Fe2ZrHfSi2 (P-62m, No. 189) was studied in SevenNet-l3i5 (machine-learned potential), where its average volume per atom equals 14.7 A^3/atom.

rutile SnO2 (P42/mnm) was studied in PBE (remark: without LO-TO splitting), where its maximum zone-center phonon frequency (no LO-TO splitting) equals 707 cm-1. Experiment gives SnO2 (P42/mnm) a highest zone-centre phonon of 779.5 cm⁻¹ (rutile, powder, 80 K, Raman spectroscopy).

Within HSE06@PBE, ilmenite sodium bismuthate is found to have a calculated minimum vertical band gap of 2.521 eV.

Sc2O3 (scandium oxide) (Ia-3, No. 206) (on the lattice of Lu2O3) was studied in PBEsol (remark: doubtful), where its calculated band gap equals 3.70 eV. In experiments on unstrained Sc2O3 (cubic, Ia-3), the band gap is 6.0 eV.

A sheet of SbGaSe2Te (+1% biaxial strain in its plane) was studied in PBEsol (remark: doubtful), where its conduction band minimum below the vacuum level equals 4.41 eV.

periclase (magnesium oxide) (-2.4% biaxial strain in the (001) plane) was studied in PBE, where its softest optical mode frequency at q = 0 (negative if unstable) equals 306.7 cm-1, its average electronic part of the relative permittivity equals 3.123, its direction-averaged n(0) equals 1.767 and its n_e − n_o equals 0.029. Experiment gives unstrained MgO (Fm-3m) an electronic permittivity of 2.95 (square of refractive index) and a refractive index of 1.736 (visible spectrum).

CuAl2-type chromium diantimonide (no spin) was studied in rSCAN (remark: doubtful: it includes the strain energy of another functional's geometry), where its energy difference ΔE relative to the ferromagnetically initialised solution equals 572.4 meV per Cr atom.

Y2O3 (yttrium oxide) (R-3c, No. 167) was studied in r2SCAN+rVV10, where its formation energy equals -3.94 eV/atom. As measured, Y2O3 (Ia-3) has a formation enthalpy of -1906.7 kJ/mol, or -3.9523 eV/atom.

Within r2SCAN, W2MoS9 (Cmmm, No. 65) is found to have a DOS within ~0.4 eV of E_F of 0.550 states/eV per atom.

HfTiSi2 (P21/m) (-2.4% uniaxial strain along [100]) was studied in PBE, where its longest Ti–neighbour distance in the first coordination sphere equals 2.814 Å and its mean ε_trans equals 0.582 %.

MoCaBa2O6 (I4/m, No. 87) was studied in PET-OMAD-S+D3(BJ) (machine-learned potential), where its average volume per atom equals 14.2 A^3/atom. Measurements on MoCaBa2O6 (Fm-3m) find a volume of 14.71 Å³/atom (diffraction).

Within rev-vdW-DF2, InB2N3 (P3m1) is found to have a formation energy of -0.09 eV/atom.

B2 NiAl (Pm-3m) was studied in LAK (remark: without LO-TO splitting), where its maximum zone-center phonon frequency (no LO-TO splitting) equals 343 cm-1.

AsMnSe3 (C2/m, No. 12) was studied in rev-vdW-DF2, where its density equals 5.424 g cm⁻³, its ⟨d_NN⟩ equals 2.461 Å, its lattice constant a equals 6.833 Å, its b-axis lattice constant equals 10.79 Å, its lattice parameter c equals 6.447 Å and its β angle of the conventional unit cell equals 109.1 °.

SiO2 (silica) (P41212, No. 92) (at 4 GPa) was studied in PBE, where its calculated band gap equals 6.23 eV. Measurements on SiO2 (phase not stated) at ambient pressure find a band gap of 9.0 eV (indirect).

Within PBEsol, Zn5HgS6 (P3m1) is found to have a harmonic mean of the directional hole effective masses of 0.510 m_0.

HgCdZn2Se4 (P-42m, No. 111) was studied in PET-OMat-S (machine-learned potential), where its formation energy equals -0.54 eV/atom.

Within SCAN, a free-standing 2D crystal of ordered MoS1.5Se0.5 (+1.5% uniaxial strain along a shortest lattice vector) (remark: doubtful) is found to have an ionization potential (IP) of 5.74 eV.

cubic BaZrO3 (Pm-3m) (+2.25% uniaxial strain along [001]) was studied in PET-OMat-S (machine-learned potential), where its average volume per atom equals 15.4 A^3/atom. When unstrained BaZrO3 (Pm-3m) is measured, the volume is 14.73 Å³/atom (diffraction).

PbZnAgMg (F-43m, No. 216) was studied in optB88-vdW, where its DOS within ~0.2 eV of E_F equals 0.469 states/eV per atom and its Fermi-surface average of v_F equals 10.71 10⁵ m/s.

Within PBE, Al2GaScN4 (P-42m, No. 111) (+1.6% biaxial strain in the (001) plane) is found to have a strain energy per atom of 3.471 meV/atom and a mean in-plane stress σ_∥ (positive = tensile) of 2.938 GPa.

PbCs2GeI6 (Fm-3m, No. 225) (+1% biaxial strain in the (001) plane) was studied in vdW-DF-cx, where its calculated band gap equals 0.76 eV.

GeSnZr2O6 (P4/mmm, No. 123) (at 4 GPa) was studied in PBE0@PBE, where its calculated band gap equals 3.47 eV.

Within LDA, ZnIn2Te4 (I-4) (-1% biaxial strain in the (001) plane) is found to have a strain energy per atom of 1.096 meV/atom and a mean in-plane stress σ_∥ (positive = tensile) of -0.547 GPa.

Within MEAM (force field), 21R-silicon carbide (+1% uniaxial strain along [0001]) is found to have a strain energy per atom of 1.485 meV/atom and a uniaxial stress (tension positive) of 4.576 GPa.

Al2GaInN4 (Cm, No. 8) (-2.4% uniaxial strain along [010]) was studied in PBEsol, where its strain energy per atom equals 5.780 meV/atom and its uniaxial stress (tension positive) equals -6.469 GPa.

InGa2Al3P6 (P31m) was studied in PBE+D3, where its harmonic mean of the directional hole effective masses equals 0.312 m_0.

Within PBE, AlIn3B2P6 (Cm, No. 8) is found to have an average nearest-neighbor distance at the 4-coordinate In site of 2.497 Å.

Within LDA, Cu3Ag3Sb2 (Pmm2, No. 25) is found to have a calculated band gap of 0.00 eV.

Hg3SSeTe (P3m1) was studied in Stillinger-Weber (force field) (remark: without LO-TO splitting), where its maximum zone-center phonon frequency (no LO-TO splitting) equals 331 cm-1.

HfY2SiO7 (Cm, No. 8) (+0.5% uniaxial strain along [001]) was studied in LDA, where its lattice constant a equals 6.738 Å, its b-axis lattice constant equals 9.043 Å, its lattice parameter c equals 5.148 Å, its density equals 5.347 g cm⁻³, its ⟨d_NN⟩ equals 1.841 Å and its shortest Si–neighbor distance in the first coordination shell equals 1.630 Å.

Within MACE-MPA-0 (machine-learned potential), Ti2NbHfSi4 (Pmmm, No. 47) (+0.75% biaxial strain in the (100) plane) is found to have an average volume per atom of 15.8 A^3/atom.